DFT results

[GGA-PBE] ordered Mg₀.₇₅Zn₀.₂₅O (space group Pm3̄m), ε_biax = +2% in the (001) plane (remark: without LO-TO splitting): highest zone-center phonon = 525 cm-1
[HSEsol] CrSi₄NbN₆ (space group P3̄m1): calculated band gap = 0.00 eV
[PBE+D3] Cs2Cd3As2Se (space group P6/mmm) (remark: doubtful: it includes the strain energy of another functional's geometry): formation energy = 0.12 eV/atom
[GGA-PBE] IrCuAl₆ (space group P6̄m2), under an applied pressure of 3 GPa: lattice constant a = 4.303 Å, lattice constant c = 7.597 Å, density = 5.693 g/cm³, mean distance to the nearest neighbour = 2.485 Å, shortest distance from Ir to its first shell of neighbours = 2.484 Å, longest distance from Ir to its first shell of neighbours = 2.815 Å
[PET-MAD-S 1.6 (machine-learned potential)] Al4P2AsSb (space group Cm): elastic Debye temperature = 395.5 K
[MS2] ordered CdS₀.₅Te₀.₅ (space group Cm) (remark: doubtful: it includes the strain energy of another functional's geometry): formation energy = -0.49 eV/atom
[DFT-LDA] InAl₄P₃As₂ (space group R3m), ε_biax = +1.6% in the (0001) plane: calculated band gap = 1.37 eV
[GGA-PBEsol] ZrTiGe₂Si₂ (space group F222), ε_biax = +0.75% in the (001) plane: density of states within about 0.2 eV of the Fermi level = 0.360 states/eV per atom, energy relative to the unstrained cell = 1.629 meV/atom, mean in-plane stress, positive in tension = 2.142 GPa
[PW91] AuScTe₂ (space group R3m): density of states within about 0.2 eV of the Fermi level = 0.432 states/eV per atom, mean Fermi velocity = 2.393 10⁵ m/s
[PET-OMat-S (machine-learned potential)] TiCo2Be (space group Fm-3m): shear modulus (Hill average) = 101.7 GPa, Young's modulus (Hill average) = 257.9 GPa, elastic constant C11 = 320.9 GPa, elastic constant C12 = 116.7 GPa, elastic constant C44 = 101.5 GPa, Poisson's ratio (Hill average) = 0.267
[rev-vdW-DF2] Cd₂ZnF₆ (space group Immm), under an applied pressure of 12 GPa: electron effective mass = 0.38 m_e
[rev-vdW-DF2] HgSnNP (space group P6̄m2): formation energy = 1.23 eV/atom
[GGA-PBEsol] ordered Hg₀.₂₅Mg₀.₇₅S (space group Pm), under an applied pressure of 4.5 GPa: lowest optical phonon at the zone centre (negative if imaginary) = 23.26 cm⁻¹, mean electronic relative permittivity = 5.082, long-wavelength refractive index (mean over directions) = 2.254
[GGA-PBE] PtAuSn₈ (space group C222), ε_biax = -2.4% in the (010) plane: longest distance from Au to its first shell of neighbours = 2.911 Å, strain normal to the (010) plane = 2.568 %
[revPBE] ordered Sn₀.₅Si₀.₅O₂ (space group C2): calculated band gap = 2.98 eV
[GGA-PBEsol] wurtzite AlN (space group P63mc), -0.5% uniaxial strain along [1-100]: energy relative to the unstrained cell = 0.270 meV/atom, uniaxial stress, positive in tension = -1.586 GPa
[GGA-PBE] Ba₂HfTaO₆ (space group P4/mmm), under uniaxial strain of -2.4% in the [001] direction: volume = 14.3 Å³/atom
[GGA-PBEsol] RbYCdN₂ (space group P222), ε_biax = -1.2% in the (100) plane: calculated smallest direct gap = 0.415 eV
[GGA-PBEsol] beta-quartz GeO2 (space group P6222): volume = 16.4 Å³/atom [experiment: GeO2 (P42/mnm): volume = 9.20 Å³/atom (diffraction)]
[rev-vdW-DF2] PbSnSSe (space group P6̄m2), under an applied pressure of 1 GPa (remark: doubtful: the gap is so narrow that the bands may be crossed or inverted): calculated band gap = 0.02 eV
[GGA-PBE] BaCoAgIn₂ (space group I4mm) (remark: doubtful): magnetic moment = 0.14 μB/atom
[MACE-MPA-0 (machine-learned potential)] GeHf₂O₆ (space group C222): lowest optical phonon at the zone centre (negative if imaginary) = -65.77 cm⁻¹
[GW (G0W0@PBEsol)] ZnTa₂O₆ (space group C2/m), under an applied pressure of 20 GPa: calculated smallest direct gap = 5.198 eV [experiment: ZnTa2O6 (Pbcn) at ambient pressure: band gap = 4.36 eV]
[DFT-LDA] ZnIn2S2Se2 (space group Cmm2): hole mass (harmonic mean over directions) = 0.289 m_e, shear modulus (Hill average) = 22.92 GPa, Young's modulus (Hill average) = 58.92 GPa, Poisson's ratio (Hill average) = 0.285, longitudinal speed of sound in a polycrystal = 3.873 km/s
[GGA-PBE] MoGeSi (space group P2₁/m), under uniaxial strain of +3% in the [100] direction: lattice constant a = 6.427 Å, lattice constant b = 3.381 Å, lattice constant c = 8.506 Å, density = 7.069 g/cm³, mean distance to the nearest neighbour = 2.568 Å, shortest distance from Ge to its first shell of neighbours = 2.536 Å
[MACE-MPA-0+D3(BJ) (machine-learned potential)] W₃MoSe₄Te₄ (space group Cm), ε_biax = +0.8% in the (100) plane: energy relative to the unstrained cell = 1.715 meV/atom, mean in-plane stress, positive in tension = 1.492 GPa
[DFT-LDA] InB₂Sb₃ (space group P6̄m2) (remark: doubtful: it includes the strain energy of another functional's geometry): formation energy = 0.61 eV/atom
[GGA-PBEsol] BaIn₂ (space group P4/nmm), under uniaxial strain of -1.5% in the [110] direction: calculated band gap = 0.00 eV
[SevenNet-0 (machine-learned potential)] Ni₃AgIn₂ (space group I4mm): bulk modulus = 109 GPa
[rigid-ion Morse (force field)] Ca4Al6O13 (space group I-43m): volume = 14.6 Å³/atom [experiment: volume = 15.12 Å³/atom (diffraction)]
[PET-OMat-S (machine-learned potential)] ScInSb2Te6, sheet: formation energy = -0.42 eV/atom
[MACE-MPA-0+D3(BJ) (machine-learned potential)] Zn₄GeSiO₈ (space group I4̄), under uniaxial strain of +1% in the [110] direction: energy relative to the unstrained cell = 0.375 meV/atom, uniaxial stress, positive in tension = 1.011 GPa